Within DFT-r2SCAN, CaNiN2 [C2/m] is found to have a formation energy of -0.52 eV per atom. Sr6LaCuAl4Os4O24 [P1] was studied in r2SCAN+U, where its formation energy ΔE<sub>cp</sub> relative to the most competing phases equals 45 meV/atom. Within DFT-HSE06, Lu<sub>2</sub>CdN<sub>8</sub>O<sub>24</sub> [I-4, no. 82] is found to have a net spin moment of 0.00 μ_B/atom. Fe11Ti4O20 [C2/c] was studied in r2SCAN+U, where its cell volume per atom equals 11.1 Å^3/atom. AlCoMn<sub>2</sub>C(100) [P4/mmm, no. 123] was studied in DFT-r2SCAN, where its E<sub>surf</sub> equals 1.58 J/m². Al<sub>2</sub>As<sub>3</sub>F<sub>15</sub> [P31m, no. 157] was studied in DFT-HSE06, where its calculated band-gap energy equals 7.13 eV. Within DFT-r2SCAN, Al<sub>7</sub>C [R-3, no. 148] is found to have a mass per unit volume of 2.81 g cm⁻³, a formation energy ΔE<sub>cp</sub> relative to the most competing phases of 129 meV/atom, a cohesion energy of 4.03 eV per atom and a DOS(E<sub>F</sub>) of 0.29 per eV per atom. ZnMn<sub>2</sub>(PO<sub>4</sub>)<sub>2</sub>·H<sub>2</sub>O(021) [P2<sub>1</sub>/c, no. 14] was studied in r2SCAN+U, where its E<sub>surf</sub> equals 0.78 J/m². Within r2SCAN+U, La5CuTi3O15 [P3c1] is found to have a bulk modulus B<sub>0</sub> of 163 GPa. Within r2SCAN+rVV10, wurtzite-derived Mg<sub>2</sub>SbN<sub>3</sub>(100) is found to have an E<sub>vac</sub> − E<sub>VBM</sub> of 5.07 eV. Within r2SCAN+U, ZnCu<sub>2</sub>O<sub>3</sub> [I-4m2, no. 119] is found to have a formation energy of -1.08 eV per atom. Within r2SCAN+U, Zn4MnO5 [R3m] is found to have a formation energy of -1.75 eV per atom. CaBaS<sub>2</sub> [C2/m, no. 12] was studied in DFT-r2SCAN, where its mass per unit volume equals 3.57 g cm⁻³, its formation energy ΔE<sub>cp</sub> relative to the most competing phases equals 75 meV/atom and its cohesion energy equals 4.88 eV per atom. Ta<sub>2</sub>AuCuSe<sub>5</sub> [P2<sub>1</sub>/m, no. 11] was studied in r2SCAN+rVV10, where its formation energy equals -0.64 eV per atom. SnAuSrF<sub>7</sub> [Pma2, no. 28] was studied in DFT-r2SCAN, where its net spin moment equals 0.00 μ_B/atom. TcTiO<sub>4</sub> [P2<sub>1</sub>/c, no. 14] was studied in r2SCAN+U, where its calculated direct gap E<sub>g</sub>^dir equals 1.33 eV. Ge<sub>2</sub>SeS [P2<sub>1</sub>/m, no. 11] was studied in r2SCAN+rVV10, where its cell volume per atom equals 22.1 Å^3/atom. Pb<sub>3</sub>O<sub>2</sub> [P2<sub>1</sub>/m, no. 11] was studied in r2SCAN+rVV10, where its formation energy equals -1.00 eV per atom. Within r2SCAN+rVV10, In<sub>2</sub>FeSiSe<sub>6</sub> [P2<sub>1</sub>2<sub>1</sub>2, no. 18] is found to have a cell volume per atom of 26.5 Å^3/atom. Within DFT-r2SCAN, Au<sub>3</sub>Os<sub>7</sub>Ta<sub>20</sub> [Amm2, no. 38] is found to have a mass per unit volume of 18.16 g cm⁻³, a cohesion energy of 7.82 eV per atom and a DOS(E<sub>F</sub>) of 0.636 per eV per atom. alpha-germanium nitride was studied in DFT-r2SCAN, where its cell volume per atom equals 12.4 Å^3/atom. Within DFT-HSE06, Ba<sub>2</sub>Co<sub>3</sub>O<sub>8</sub> [I-42m, no. 121] is found to have a mass per unit volume of 4.17 g cm⁻³ and a formation energy ΔE<sub>cp</sub> relative to the most competing phases of 25 meV/atom. Within DFT-r2SCAN, Al<sub>5</sub>InMn<sub>3</sub> [Cmcm, no. 63] is found to have a mass per unit volume of 4.88 g cm⁻³, a formation energy ΔE<sub>cp</sub> relative to the most competing phases of 37 meV/atom, a cohesion energy of 3.55 eV per atom and a DOS(E<sub>F</sub>) of 0.38 per eV per atom. Experimentally, FeSe2 (Pnnm) has a bulk modulus of 121.6 GPa (marcasite-type orthorhombic, single crystal, 300 K, single-crystal X-ray microdiffraction in diamond anvil cell). Within DFT-r2SCAN, marcasite-type iron diselenide [Pnnm, no. 58] is found to have a bulk modulus B<sub>0</sub> of 125 GPa.